Computed values

With r²SCAN, we obtain for Ba2ZnHgO4 (space group P2/m, #10) (1 + 1 superlattice) an onset of strong absorption (10 per μm) of 3.611 eV, a reflectance at 589 nm of 10.63 %, a refractive index at 589 nm of 1.967, an extinction coefficient at 589 nm of 0.000, a refractive index at 193 nm of 1.790 and an extinction coefficient at 193 nm of 1.109.

Calculations on Fe2CoAl2Ga2 (space group Cmm2, #35) (2 + 2 superlattice) with OFR2 (remark: doubtful: it includes the strain energy of another functional's geometry) yield a formation energy of -0.2 eV/atom.

Calculations on KNaCu2TeSe (space group P-3m1, #164) (2 + 2 superlattice) with GGA-PBEsol yield a density of 4.626 g/cm³, a mean distance to the nearest neighbour of 2.735 Å, a lattice constant a of 4.258 Å, a lattice constant c of 18.10 Å, a mean distance from Te to its 3 nearest neighbours of 2.460 Å and a mean distance from Se to its 3 nearest neighbours of 2.459 Å.

Calculations on MoCo4Pt (space group F-43m, #216) with PET-OMat-S (machine-learned potential) yield a volume of 12 Å³/atom.

With HSE, we obtain for Ti2Ta2Ru2Co3Ni3 (space group R3m, #160) (1 + 1 superlattice) a calculated band gap of 0.0 eV.

Calculations on NiSnBiSb (space group Pm) (1 + 1 superlattice) with DFT-LDA yield a calculated band gap of 0.0 eV.

Calculations on Y6ZnCdN2 (space group P4/mmm, #123) (1 + 1 superlattice) with PET-OMat-S (machine-learned potential) yield a formation energy of -0.8 eV/atom.

With r²SCAN, we obtain for BaSr2CaIr4 (space group Pm, #6) (2 + 2 superlattice) a density of states within about 0.4 eV of the Fermi level of 0.493 states/eV per atom.

Calculations on CsAuSeS (space group P2/m, #10) (4 + 4 superlattice) with GGA-PBEsol yield a hole mass (harmonic mean over directions) of 1.101 m_e.

Calculations on Sr4Ag4AsPBi2 (space group P3m1, #156) (2 + 2 superlattice) with GGA-PBEsol yield a formation energy of -0.6 eV/atom.

Calculations on RbCsKCu3P2 (space group R-3m, #166) (2 + 2 superlattice) with GGA-PBEsol yield a volume of 25 Å³/atom.

With r²SCAN, we obtain for PdSn4 (space group Ccce, #68) a density of 7.979 g/cm³, a mean distance to the nearest neighbour of 2.805 Å, a lattice constant a of 6.466 Å, a lattice constant b of 11.61 Å, a lattice constant c of 6.447 Å and a mean distance from Pd to its 8 nearest neighbours of 2.807 Å. Experiment gives it a = 6.441 Å (298 K, Bond X-ray diffractometry, on the paper's own axes).

With r²SCAN, we obtain for Fe6Al2N (space group P4/mmm, #123) a magnetic moment of 1.4 μB/atom.

Calculations on TiSnSe2S2 (space group Cm) (1 + 1 superlattice) with r2SCAN+D3(BJ) yield a density of 4.683 g/cm³, a mean distance to the nearest neighbour of 2.512 Å, a lattice constant a of 13.56 Å, a lattice constant b of 3.585 Å, a lattice constant c of 6.410 Å and a β of the conventional cell of 117.9 °.

With GGA-PBEsol, we obtain for MoPt (space group Pmma) a calculated band gap of 0.0 eV.

With OFR2, we obtain for MoP2 (space group Cmc21) a calculated band gap of 0.0 eV. When it is measured, the band gap is 0 eV (orthorhombic Cmc21, metallic, no gap).

With r²SCAN, we obtain for LaIrPdSb2 (space group P4/nmm, #129) a lattice constant a of 4.635 Å, a lattice constant c of 10.43 Å, a density of 10.09 g/cm³, a mean distance to the nearest neighbour of 2.798 Å and a mean distance from Ir to its 5 nearest neighbours of 2.613 Å.

With r2SCAN+D3(BJ), we obtain for Al2SeSCl2 (space group Pm, #6) an onset of strong absorption (10 per μm) of 5.022 eV, a reflectance at 589 nm of 12.19 %, a refractive index at 589 nm of 2.072, an extinction coefficient at 589 nm of 0.000, a refractive index at 193 nm of 2.757 and an extinction coefficient at 193 nm of 1.616.

With DFT-LDA, we obtain for FeNi2W (space group P4/mmm, #123) a density of states within about 0.4 eV of the Fermi level of 0.752 states/eV per atom.

With optB86b-vdW, we obtain for CaSi2 (space group I41/amd) (remark: doubtful: it includes the strain energy of another functional's geometry) a formation energy of -0.4 eV/atom. As measured, CaSi2 (R-3m) has a formation enthalpy of -151.04 kJ/mol.

Calculations on W4RuRhAg2 (space group P4/mmm, #123) (1 + 1 superlattice) with SCAN (remark: doubtful: it includes the strain energy of another functional's geometry) yield a formation energy of 0.5 eV/atom.

With AM05, we obtain for Mg2ScN (space group R-3m, #166) a calculated band gap of 0.0 eV.

Calculations on NbB2 (space group R-3m, #166) with r²SCAN yield a formation energy of -0.7 eV/atom. Experiment gives NbB2 (P6/mmm) a formation enthalpy of -247 kJ/mol (298 K, oxygen bomb calorimetry).

With r²SCAN, we obtain for Ta5Nb5Mn2 (space group Pmmm) (1 + 1 superlattice) a mean distance from Ta to its 14 nearest neighbours of 2.989 Å.

Calculations on ZrTiMn2Co2Ga2 (space group P-4m2, #115) (1 + 1 superlattice) with PBEsol+DMFT yield a largest lasting moment of a d shell in the paramagnet of 1.498 μB, a largest instantaneous moment of a d shell of 2.297 μB and a mass enhancement of the quasiparticles of 2.199.

Calculations on γ-TiAl (space group P4/mmm) with PBEsol+DMFT yield a largest lasting moment of a d shell in the paramagnet of 0.309 μB, a largest instantaneous moment of a d shell of 1.660 μB and a mass enhancement of the quasiparticles of 1.313.

With DFT-LDA, we obtain for MoWGe4 (space group Cmmm, #65) (1 + 1 superlattice) a volume of 15 Å³/atom.

With GGA-PBEsol, we obtain for Hf2CuPd (space group Pmm2, #25) (3 + 3 superlattice) a formation energy of -0.4 eV/atom.

With GGA-PBEsol, we obtain for SiGe (space group P21, #4) (4 + 4 superlattice) an onset of strong absorption (10 per μm) of 1.141 eV, a reflectance at 589 nm of 63.61 %, a refractive index at 589 nm of 6.515, an extinction coefficient at 589 nm of 3.891, a refractive index at 193 nm of 0.708 and an extinction coefficient at 193 nm of 2.632.

Calculations on Cu2AuGaSe2S2 (space group P-42m, #111) (2 + 2 superlattice) with r²SCAN yield a volume of 21 Å³/atom.

With SevenNet-l3i5 (machine-learned potential), we obtain for Au2NiGa (space group I4/mmm, #139) (remark: doubtful: it relaxed to a cell whose proportions differ from the given one's by over 8%) a shear modulus (Hill average) of 14.99 GPa, a Young's modulus (Hill average) of 43.34 GPa, an elastic constant C11 of 164.2 GPa, an elastic constant C12 of 123.0 GPa, an elastic constant C13 of 128.1 GPa and an elastic constant C33 of 132.6 GPa.

Calculations on Mn2Co4AlGe (space group P4/mmm, #123) (1 + 1 superlattice) with GGA-PBEsol yield a formation energy of -0.3 eV/atom.